Within vdW-DF-cx, monoclinic SnPtS4 (P2/m, #10) is found to have a mean atomic volume of 20.3 Å³ per atom. A substitutional Ta impurity in cubic V (Im-3m, #229) (1-in-32 replacement) was studied in LDA (VWN), where its density of states N(E) averaged over approximately EF ± 0.4 eV equals 1.613 states/eV per atom. Experimentally, Bi2Se2Te (alloy, R-3m) has a band gap of 0.25 eV (ARPES at 10-80 K). Within HSE06@PBE, skippenite (Bi2Se2Te) is found to have a theoretical minimum vertical band gap of 0.947 eV. Within DFT-LDA, orthorhombic HfZr3Se8 (C222, #21) is found to have a mean atomic volume of 24.4 Å³ per atom. A sheet of SnPt2S2TeSe3 was studied in HSE06 hybrid DFT, where its theoretical band-gap energy equals 2.15 eV. Within PW91, the (11-20) surface of Pb5S3SeTe (R3m) (8.6 Å film) is found to have an IP of 4.55 eV. Within HSEsol, the (100) surface of monoclinic GeSiN2O (P2_1, #4) (9.6-Å-thick slab) is found to have a theoretical band-gap energy of 4.35 eV. Within DFT (PBE), orthorhombic MoP (Amm2, #38) (ε_biaxial = +2%, strain plane (10-10)) is found to have a density of states N(E) averaged over approximately EF ± 0.4 eV of 0.415 states/eV per atom. Within DFT (PBEsol), rhombohedral CdZnSnGeO6 (R3, #146) is found to have a theoretical band-gap energy of 1.52 eV. Within DFT (PBE), triclinic GaAl4AsSb4 (P1, #1) (remark: doubtful: it relaxed to a cell whose proportions differ from the given one's by over 8%) is found to have an εs of 14.8. Within PET-OMAD-S (machine-learned potential), orthorhombic PbSi2Ge3 (Pmn2_1, #31) is found to have a Hill-averaged shear modulus GH of 31.11 GPa, an aggregate Young's modulus Y (VRH) of 79.49 GPa, a Γ-point frequency of the computational cell's topmost phonon branch of 440.3 cm-1, a Hill-averaged Poisson ratio of 0.278, a polycrystalline P-wave velocity of 4.286 km s⁻¹ and a transverse elastic wave velocity in the polycrystal of 2.378 km s⁻¹. A sheet of monoclinic GaTe (C2/m) (1 layer) was studied in r2SCAN+D3(BJ), where its hole conductivity effective mass (directional harmonic mean) equals 0.345 m_e. Within DFT (PBE), a neutral vacant Zn site (site 2 of 4) in triclinic MgCdZn4O6 (P1, #1) (24-atom host supercell) is found to have a net spin magnetic moment per cell of 1.999 μB and a highest spin moment of any atom of 0.332 μB. The (100) surface of monoclinic AlNbO4 (C2/m) (17.4 Å film) was studied in r2SCAN meta-GGA (remark: doubtful: it includes the strain energy of another functional's geometry), where its surface energy σ equals 1.61 J m⁻². The (010) surface of Pt2Mo-type VNi2 (7.0-Å-thick slab) was studied in r2SCAN meta-GGA, where its work function Φ equals 4.51 eV. rhombohedral GaAlPSb (R3m, #160) was studied in revPBE (remark: doubtful: it includes the strain energy of another functional's geometry), where its ΔHf equals -0.28 eV per atom. The (110) surface of TiN (6.0-Å-thick slab) was studied in DFT (PBE), where its density of states N(E) averaged over approximately EF ± 0.2 eV equals 0.551 states/eV per atom. A sheet of monoclinic Hf3TiS8 (P2/m, #10) (2 layers thick) was studied in r2SCAN+D3(BJ), where its IP equals 6.55 eV. The (100) surface of Ge2Si (I-4m2) (8.0 Å film, hydrogen-capped) was studied in SCAN (remark: doubtful: it includes the strain energy of another functional's geometry), where its excess energy per unit surface area vs. the bulk and free H2 molecules equals 0.276 J m⁻². Within DFT (PBEsol), rhombohedral InScO3 (R3c, #161) is found to have a theoretical minimum vertical band gap of 2.848 eV. Within r2SCAN meta-GGA, a neutral vacant La site in tetragonal LaCuOSe (P4/nmm, #129) (vs. pure elements, 32 atoms/cell) is found to have a formation energy E_f of 9.21 eV. Within r2SCAN+rVV10, a neutral O interstitial in TiZrS2Se2 (P-3m1) (24-atom cell) is found to have a largest host-atom relaxation distance of 1.093 Å. Within HSE06@PBE, the (110) surface of elpasolite K2NaAlF6 (8.6-Å-thick slab) is found to have an IP of 9.29 eV. Bi2Se2IBr (Pmn21) was studied in PET-OMAD-S (machine-learned potential) (remark: doubtful: the cell and its end members may not have kept one structure), where its mixing enthalpy with respect to Pnma BiSeI and Pnma BiSeBr equals 2.843 meV per atom. Ga replacing Ni (site 3 of 3) in rhombohedral Ni3TeO6 (R3, #146) (1-in-12 replacement) was studied in DFT (PBEsol), where its lattice parameter along the a axis equals 5.087 Å, its unit-cell parameter c equals 13.77 Å, its average distance from the impurity site to the 6 nearest atoms equals 2.022 Å and its change in cell volume per atom equals 0.902 %. The (110) surface of orthorhombic Fe3NiB2 (Fmm2, #42) (3.5-Å-thick slab) was studied in DFT (PBE), where its density of states N(E) averaged over approximately EF ± 0.2 eV equals 0.659 states/eV per atom, its near-EF spin polarization equals -33.88 % and its highest spin moment of any atom equals 2.451 μB. Within MACE-MPA-0 (machine-learned potential), a neutral Ga-on-In antisite in InGaNSb (R3m) (28-atom cell, from the pure elements) is found to have a formation energy E_f of 0.03 eV. tetragonal MgZnNi4O8 (I-4, #82) was studied in DFT (PBEsol), where its crystal density equals 5.495 g/cm³, its nearest-neighbor distance averaged over all atoms equals 1.898 Å, its lattice parameter along the a axis equals 5.823 Å, its unit-cell parameter c equals 8.065 Å, its average bond length from Mg to its 4 closest atoms equals 1.967 Å and its average bond length from Zn to its 4 closest atoms equals 1.964 Å. The (110) surface of tetragonal TiWRuCu (P4mm, #99) (6.6-Å-thick slab) was studied in DFT (PBEsol), where its nearest-neighbor distance averaged over all atoms equals 2.528 Å, its film thickness (nucleus to nucleus) equals 4.650 Å and its shortest interatomic contact equals 2.477 Å. In substituting for Al in PtCuAl4 (I422) (6.25% In) was studied in DFT (PBEsol), where its density of states N(E) averaged over approximately EF ± 0.4 eV equals 0.377 states/eV per atom. Within DFT-LDA, tsumoite (BiTe) is found to have a theoretical electronic gap between occupied and empty levels of 0.038 eV. A neutral vacant Ge site in hexagonal LaAuGe (P6_3mc, #186) (24-atom host supercell) was studied in DFT (PBEsol), where its density of states N(E) averaged over approximately EF ± 0.4 eV equals 0.431 states/eV per atom.